Calculated properties

r2SCAN+rVV10 run on Hg2CdSeS2 (space group I-4m2, No. 119) finished: G-modulus = 13 GPa, Young's modulus = 36 GPa
DFT (r2SCAN) run on SrCeO3 (space group Pnma) finished: volume = 16 Å³ per atom
DFT (r2SCAN) run on Ta5Mo3 (space group Im-3m, No. 229) finished: net magnetic moment μ = 0.0 μ_B/atom
RPBE run on (100) LiY3Te4 surface (space group I4/mmm, No. 139) finished: adsorption energy of intact NH3 (RPBE) = -0.69 eV
DFT (r2SCAN) run on Tl2PbZrS4 (space group C2/c, No. 15) finished: volume = 26 Å³ per atom [observed: volume 25.31 Å³/atom (296 K, diffraction)]
DFT (r2SCAN) run on (110) Cd15Be8RuO24 surface (space group P1, No. 1) finished: surface energy per unit area = 1.0 J m⁻²
hybrid DFT (HSE06) run on Mg3MoO6 (space group R3, No. 146) finished: calculated Eg = 4.0 eV
optB86b-vdW run on YSI (space group Pmmn, No. 59) finished: net magnetic moment μ = 0.0 μ_B/atom
DFT (r2SCAN) run on ScInS3 (space group I41/amd, No. 141), neutral vacant indium site, In-rich finished: formation energy = 4.3 eV
DFT (r2SCAN) run on (210) HfMoGe surface (space group Pnma, No. 62) finished: energy of fluorine adsorption with the regularized-restored SCAN (r²SCAN) functional = -1.756 eV
HSE06+D3 run on HgZn4Se5 (space group R3m) finished: net magnetic moment μ = 0.0 μ_B/atom
hybrid DFT (HSE06) run on GaSiO3 (space group I41/a, No. 88) finished: calculated Eg (direct) = 4.40 eV